First-principles data

Calculations on NbO2I in Pnma (temperature: 300) with HSE06+D3 yield a phonon thermal conductivity along c at room temperature from Boltzmann transport calculations with the HSE06 hybrid functional of 11.99 W/m-K.

Calculations on YVO4 in I41/amd (temperature: 300) with DFT-HSE06 yield a phonon thermal conductivity along c at room temperature from Boltzmann transport calculations with the HSE06 hybrid functional of 11.41 W/m-K. Measurements on it find a thermal conductivity of 9.5 W/(m K) (single crystal, along c, undoped, approximate literature average).

Calculations on Cu2ZnSiTeS3 in Cm (temperature: 300) with DFT-HSE06 yield a phonon thermal conductivity along c at room temperature from Boltzmann transport calculations with the HSE06 hybrid functional of 4.74 W/m-K.

With DFT-HSE06, we obtain for In2AlP3 in Cc (temperature: 300) a phonon thermal conductivity along c at room temperature from Boltzmann transport calculations with the HSE06 hybrid functional of 29.55 W/m-K.

Calculations on AgIn2SbTe2 in I-4m2 (temperature: 300) with DFT-HSE06 yield a phonon thermal conductivity along c at room temperature from Boltzmann transport calculations with the HSE06 hybrid functional of 2.16 W/m-K.

Calculations on Hg3BeTe4 in P-43m (temperature: 300) with DFT-HSE06 yield a phonon thermal conductivity along c at room temperature from Boltzmann transport calculations with the HSE06 hybrid functional of 1.46 W/m-K.

With DFT-HSE06, we obtain for scheelite-type CaMoO4 in I41/a (temperature: 300) a phonon thermal conductivity along c at room temperature from Boltzmann transport calculations with the HSE06 hybrid functional of 2.68 W/m-K. Experiment gives it a thermal conductivity of 3.82 W/(m K) (along c, 295 K, quoted from Flournoy and Brixner 1965).

With DFT-HSE06, we obtain for chalcopyrite LiInTe2 in I-42d (temperature: 300) a phonon thermal conductivity along c at room temperature from Boltzmann transport calculations with the HSE06 hybrid functional of 7.09 W/m-K.

Calculations on ZnBeO2 in Pna21 (temperature: 300) with DFT-HSE06 yield a phonon thermal conductivity along c at room temperature from Boltzmann transport calculations with the HSE06 hybrid functional of 23.82 W/m-K.

With DFT-HSE06, we obtain for Cu3AsSe2S2 in C2 (temperature: 300) a phonon thermal conductivity along c at room temperature from Boltzmann transport calculations with the HSE06 hybrid functional of 2.93 W/m-K.

Calculations on zinc-blende BeTe (temperature: 300) with DFT-HSE06 yield a phonon thermal conductivity along c at room temperature from Boltzmann transport calculations with the HSE06 hybrid functional of 87.22 W/m-K.

Calculations on Ca2Nb2O7 in P-1 (temperature: 300) with DFT-HSE06 yield a phonon thermal conductivity along c at room temperature from Boltzmann transport calculations with the HSE06 hybrid functional of 2.22 W/m-K.

Calculations on As2Te2Se in R-3m (temperature: 300) with HSE06+D3 yield a phonon thermal conductivity along c at room temperature from Boltzmann transport calculations with the HSE06 hybrid functional of 0.80 W/m-K.

With DFT-HSE06, we obtain for TiOSe in P213 (temperature: 300) a phonon thermal conductivity along c at room temperature from Boltzmann transport calculations with the HSE06 hybrid functional of 8.40 W/m-K.

Calculations on 1T-HfSe2 (temperature: 300) with HSE06+D3 yield a phonon thermal conductivity along c at room temperature from Boltzmann transport calculations with the HSE06 hybrid functional of 3.18 W/m-K.

Calculations on Mg2InPN4 in Pmn21 (temperature: 300) with DFT-HSE06 yield a phonon thermal conductivity along c at room temperature from Boltzmann transport calculations with the HSE06 hybrid functional of 32.69 W/m-K.

Calculations on Ag2BeSnSe4 in I-4 (temperature: 300) with DFT-HSE06 yield a phonon thermal conductivity along c at room temperature from Boltzmann transport calculations with the HSE06 hybrid functional of 1.22 W/m-K.